DFT results

[r2SCAN] orthorhombic Ba2O(CO3) [Fmm2]: formation energy = -2.38 eV atom⁻¹
[DD-r²SCANH with spin-orbit coupling] MgZnO2 [P4/mmm]: minimum direct energy gap less the fundamental gap with the dielectric-dependent hybrid DD-r²SCANH = 1.22 eV
[DD-r²SCANH with spin-orbit coupling] Sc4O4SeS [P2/m]: minimum direct energy gap less the fundamental gap with the dielectric-dependent hybrid DD-r²SCANH = 0.80 eV
[LDA] hexagonal Ti3Nb2Ge3 [P63/mcm]: V/N = 16.0 Å³/atom
[r2SCAN] cubic Hf2CoCu [Fm-3m]: weighted surface energy of the Wulff shape = 2.03 J/m2, flatness of the equilibrium crystal shape = 1, elongation of the Wulff shape = 1, sphericity of the equilibrium crystal shape = 0.94, formation energy ΔE_f for a 5 nm crystallite = 0.024 eV atom⁻¹
[r2SCAN] orthorhombic YbPtSi [Pnma]: theoretical density = 12.04 g/cc, energy relative to competing phases = -62 meV atom⁻¹, atomisation energy per atom = 5.28 eV atom⁻¹, D(E_F) = 0.94 per eV per atom
[r²SCAN+rVV10] cubic Ti2RuPd [Fm-3m]: theoretical density = 8.46 g/cc, energy relative to competing phases = 106 meV atom⁻¹, atomisation energy per atom = 5.83 eV atom⁻¹, D(E_F) = 1.10 per eV per atom
[DD-r²SCANH with spin-orbit coupling] rhombohedral lithium indium oxide (LiInO2) [R-3m]: computed bandgap energy = 5.24 eV [measured: LiInO2 (I41/amd): optical gap 4.0 eV (from a Tauc plot, at an unstated temperature, by diffuse reflectance, on a powder)]
[r2SCAN] KBiF4 [P4/mmm]: formation energy = -2.78 eV atom⁻¹
[r2SCAN] tetragonal neodymium oxyselenide (Nd2O2Se) [I4/mmm], (0 0 1) surface: specific surface energy = 0.87 J/m2
[HSE06, with the vacuum from r²SCAN] tetragonal SrCdGeS4 [I-4], (1 0 0) surface: ionisation energy calculated with HSE06 = 6.76 eV, electron affinity (EA) from the HSE06 hybrid functional = 3.88 eV
[r2SCAN] Ca3AcCu3Si3 [P21/m], (100) surface: vacuum work function = 2.31 eV
[r²SCAN+rVV10] trigonal Li2MgS2 [P-3m1]: formation energy = -1.57 eV atom⁻¹
[r2SCAN] PbSb2O6-type strontium metaantimonate: theoretical density = 5.42 g/cc, energy relative to competing phases = -104 meV atom⁻¹, atomisation energy per atom = 4.74 eV atom⁻¹
[HSE06] brannerite-type thorium titanate: computed minimum direct energy gap = 4.94 eV
[r²SCAN (Freysoldt)] Sc–vacancy pair in polar HfO2 (four-coordinated vacancy site, Δμ(O) = −3 eV) (remark: Fermi level 2 eV below the conduction edge): formation energy (E_form) = 2.82 eV